HSE06 predicts that skutterudite iridium triarsenide has an isotropic shear modulus of 102 GPa, an aggregate Young's modulus of 249 GPa, a Poisson's ratio (polycrystalline average) of 0.227, a stiffness matrix element C11 of 298 GPa, a stiffness matrix element C12 of 78.9 GPa and a stiffness matrix element C13 of 78.9 GPa. r2SCAN0 gives CdCsGdSe3 (Cmcm) (based on the r²SCAN-rVV10 crystal structure) a theoretical band gap of 4.08 eV. In the lab, CdCsGdSe3 (Cmcm) shows a band gap of 2.6 eV (single crystal, (010) face). optB86b-vdW predicts that Li2GeO3 (lithium metagermanate) (Cmc21) has a theoretical smallest direct band-gap energy Eg,dir of 3.77 eV. When Li2GeO3 (Cmc21) is measured, the optical gap is 6.0 eV. r2SCAN predicts that Ba2ClCsS4Sn (P21/c) has an E_f of -1.83 eV atom⁻¹. revPBE gives Cs2HfF6 (cesium hexafluorohafnate) (P-3m1) a theoretical smallest direct band-gap energy Eg,dir of 7.02 eV. r2SCANh predicts that demicheleite-(Br) (bismuth sulfobromide) (Pnma) has an atomic volume of 28.8 Å³ per atom. Experimentally, it has a volume of 26.00 Å³/atom (diffraction). BEEF-vdW predicts that A15 niobium-tin (Pm-3n) has an atomic volume of 18.9 Å³ per atom. As measured, it has a volume of 18.49 Å³/atom (diffraction). PBE+D3 gives 2H-tin disulfide a compression modulus of 35 GPa. Experiment gives it a bulk modulus of 29 GPa (berndtite, single crystal, linear P-V fit to 5 GPa, static compression). SCAN predicts that antifluorite Na2S (Fm-3m) has an E_f of -1.29 eV atom⁻¹. In experiments on it, the formation enthalpy is -372 kJ/mol (cubic, 298 K). vdW-DF2 predicts that monoclinic B2S3 (P21/c) has an E_f of -0.54 eV atom⁻¹. Experimentally, B2S3 (P21/c) has a formation enthalpy of -60.3 kcal/mol, or -0.523 eV/atom (298.15 K, crystalline). r2SCAN+D3 gives wurtzite zinc sulfide (P63mc) an electronic contribution to the dielectric constant of 5.38. As measured, ZnS (phase not stated) has an electronic permittivity of 5.13 (square of refractive index). r2SCAN+rVV10 gives helvine (Be3Mn4O12SSi3) an E_f of -2.63 eV atom⁻¹. B3LYP gives ZrSiO4 (zirconium silicate) (I41/amd) (remark: of the electrons alone, at long wavelengths) an index of refraction of 1.92 and a refractive index anisotropy (Δn) of 0.0565. When it is measured, the refractive index is 1.923 (zircon, white light) and the size of the birefringence is 0.059 (zircon, high-type zircon). HSEsol gives CoTa2O6 (P42/mnm) an E_f of -2.71 eV atom⁻¹. BLYP predicts that B2 TiCo (Pm-3m) has a stiffness matrix element C33 of 233 GPa, a stiffness matrix element C44 of 54.4 GPa and a stiffness matrix element C66 of 54.4 GPa. Measurements on it find a C44 of 68 GPa (rectangular parallelepiped resonance). BEEF-vdW gives Rh (rhodium) an isotropic shear modulus of 141 GPa, an aggregate Young's modulus of 352 GPa, a Poisson's ratio (polycrystalline average) of 0.251, a stiffness matrix element C11 of 375 GPa, a stiffness matrix element C12 of 166 GPa and a stiffness matrix element C13 of 166 GPa. Experiment gives it a shear modulus of 150 GPa (298 K), a Young's modulus of 386 GPa (293 K, 99% purity), a Poisson's ratio of 0.26 (fcc, 298 K, annealed), a C11 of 413 GPa (single crystal) and a C12 of 194 GPa (fcc, 300 K). PBE0 gives Ag2KPS4 (I-42m) (r2SCAN-optimized structure) a theoretical smallest direct band-gap energy Eg,dir of 3.51 eV. HISS predicts that rock-salt CaSe (Fm-3m) (on the r2SCAN+rVV10 structure) has a theoretical smallest direct band-gap energy Eg,dir of 4.50 eV. As measured, CaSe (Fm-3m) has a smallest direct gap of 4.9 eV (NaCl structure, 2 K, at X). r2SCANh predicts that villiaumite (sodium fluoride) has a theoretical band gap of 8.38 eV. Experimentally, it has a band gap of 11.5 eV. PBE0 gives KV2O4(IO3)3 (Ima2) an E_f of -1.14 eV atom⁻¹. rev-vdW-DF2 gives huebnerite manganese tungstate a stiffness matrix element C33 of 268 GPa, a stiffness matrix element C44 of 68.4 GPa and a stiffness matrix element C66 of 44.2 GPa. revPBE predicts that NaP2S6Yb (P-1) has an E_f of -0.75 eV atom⁻¹. PBEsol gives AgHf (P4/nmm) a unit-cell edge length a of 3.398 Å and a lattice parameter c of 6.521 Å. vdW-DF3-opt2 predicts that wurtzite silver iodide has a compression modulus of 31 GPa. As measured, AgI (P63mc) has a bulk modulus of 24 GPa (B4, 295 K).